Simulation summary

Calculations on Ta₃Sn (P4/mmm) with HSE yield an average volume per atom of 18.5 A^3/atom. When Ta3Sn (Pm-3n) is measured, the volume is 18.36 Å³/atom (diffraction).
Calculations on TaWCSe₂ (P3m1) with r2SCAN+rVV10 yield a calculated bandgap energy of 0.00 eV.
With HSE, we obtain for ScZn₃InO₆ (R3m) (lattice fixed to that of ScZn₃GaO₆) a calculated minimum direct band gap of 2.152 eV.
Calculations on PbMnF6 (R-3) with HSE yield a minimum optical phonon frequency ω_min at the Γ point (imaginary modes negative) of 62.39 cm-1.
With HSEsol, we obtain for MgZnO2 (C2/m) (-2% uniaxial strain along [010]) a calculated minimum direct band gap of 4.244 eV. In the lab, MgZnO2 (alloy, P63mc) shows a band gap of 4.5 eV (film).
Calculations on MgSc₃Ag₂ (P4/mmm) (lattice fixed to that of MgSc₃Pd₂) with r2SCAN+SOC yield a density of electronic states g(E) within roughly 0.2 eV on either side of the Fermi level of 0.821 states/eV per atom.
Calculations on BaAg₃Pb (I4mm) with GGA-PBEsol yield a unit-cell parameter a of 5.044 Å, a lattice constant c of 10.22 Å, a mass per unit volume of 8.531 g/cm³ and an average nearest-neighbor distance of 2.922 Å.
Calculations on Ti2SiGe (Pmmm) with GGA-PBEsol yield an E_form of -0.57 eV per atom.
With r²SCAN, we obtain for Ag₃Tl₂BiO₆ (C2/m) ((100) biaxial strain, ε = +0.8%) a strain energy E_s of 0.646 meV atom⁻¹ and a mean in-plane stress σ_∥ (positive = tensile) of 0.768 GPa.
With HSE, we obtain for WC-type ZrS (P-6m2) (+1% biaxial strain in the (10-10) plane) an average volume per atom of 17.8 A^3/atom. In experiments on unstrained ZrS (P4/nmm), the volume is 19.88 Å³/atom (diffraction).
Calculations on wolframite nickel tungstate (+1.5% (010) biaxial strain, out-of-plane dimension fixed) with r2SCAN+rVV10 (remark: not the ground state) yield a magnetic moment per atom of 0.33 Bohr magnetons per atom.
With r2SCAN+SOC, we obtain for Rh₃Zn (P4/mmm) an average volume per atom of 13.6 A^3/atom.
With vdW-DF-cx, we obtain for AlB₄N₅ (I4̄m2) (remark: doubtful) a hole effective mass m_h* harmonically averaged over directions of 0.962 m0.
With HSE, we obtain for zinc zirconate (ZnZrO₃) (R3̄) a calculated bandgap energy of 5.67 eV.
Calculations on ScAsS₂ (P1) with GGA-PBEsol yield a mass per unit volume of 3.346 g/cm³, an average nearest-neighbor distance of 2.401 Å, a unit-cell parameter a of 3.687 Å, a b-axis length of 6.405 Å, a lattice constant c of 8.004 Å and an average As-site bond length (4 nearest neighbors) of 2.606 Å.
Calculations on ordered Rb₀.₅Na₀.₅MgP (P4mm) with GGA-PBEsol yield a minimum optical phonon frequency ω_min at the Γ point (imaginary modes negative) of 85.92 cm-1.